compound; space group; functional; volume [Å³/atom]; experiment
C7H9N3O; P2_1/c; r2SCAN+rVV10; 8.6; -
Ba-Sr-In compound BaSr2In3; P4/mmm; DFT (r2SCAN); 35.1; -
Ca-Zn-Ga compound Ca3Zn2Ga; P4/mmm; DFT (r2SCAN); 24.4; -
Ca-Mg-Ga compound Ca5MgGa6; Immm; DFT (r2SCAN); 23.2; -
CaU(PO4)2; Pnma; r2SCAN+U; 12.5; volume 12.39 Å³/atom (diffraction)
Rb2ZnSi2O6; C222_1; DFT (r2SCAN); 15.1; -
manganese chromium telluride Mn2CrTe4; Imma; r2SCAN+rVV10; 25.5; -
lanthanum magnesium silicide La6MgSi2; Immm; DFT (r2SCAN); 32.1; -
strontium zinc gallium germanide SrZn2GaGe; Imm2; DFT (r2SCAN); 20.1; -
Sc3Pt4Al7; C2/m; DFT (r2SCAN); 17.0; -
La3UO6Cl3; P6_3/m; DFT (r2SCAN); 17.2; -
cobalt gallium chloride CoGa2Cl8; C2/c; r2SCAN+U+rVV10; 24.8; -
Nb-V-Ru compound Nb2VRu9; P4/mmm; DFT (r2SCAN); 14.2; -
Rb2Ho2NpSe6; C2/m; r2SCAN+rVV10; 32.3; -
calcium magnesium neptunium nitride Ca2MgNpN4; I4/mmm; DFT (r2SCAN); 13.8; -
bismuth palladium fluoride BiPd2F8; C2/m; r2SCAN+rVV10; 14.4; -
ordered Hf0.5Zr0.5Zn; Fm-3m; DFT (r2SCAN); 18.0; -
potassium lead bismuth selenide KPbBiSe3; P2_1/m; r2SCAN+rVV10; 29.8; -
PbInSbBr6; P-31c; r2SCAN+rVV10; 36.6; -
V12RhPt3; Pmmm; DFT (r2SCAN); 13.7; -
La-Mg-Au-Zn compound LaMgAu4Zn2; R-3m; DFT (r2SCAN); 19.5; -
NaAgMnTe2; P3m1; r2SCAN+rVV10; 26.9; -
Co-Rh compound Co3Rh; Pm-3m; DFT (r2SCAN); 11.9; -
barium nickel chloride Ba2NiCl6; P2_1/c; r2SCAN+U+rVV10; 26.3; -
C16H10CdN4O4S2; P-1; r2SCAN+rVV10; 10.9; -
CoSn4; P3121; DFT (r2SCAN); 22.2; -
lead tin selenide PbSn2Se3; P-3m1; r2SCAN+rVV10; 27.5; -
scandium magnesium silicide ScMgSi; I4/mmm; DFT (r2SCAN); 19.2; -
lutetium neptunium oxide LuNpO4; R-3m; DFT (r2SCAN); 12.4; -
IrGa; C2/m; DFT (r2SCAN); 14.0; IrGa (Pm-3m): volume 13.55 Å³/atom (diffraction)
lithium protactinium uranium selenide Li3Pa2USe6; C2/m; DFT (r2SCAN); 23.8; -
lithium silver mercury iodide LiAgHgI4; I-4; r2SCAN+rVV10; 35.9; -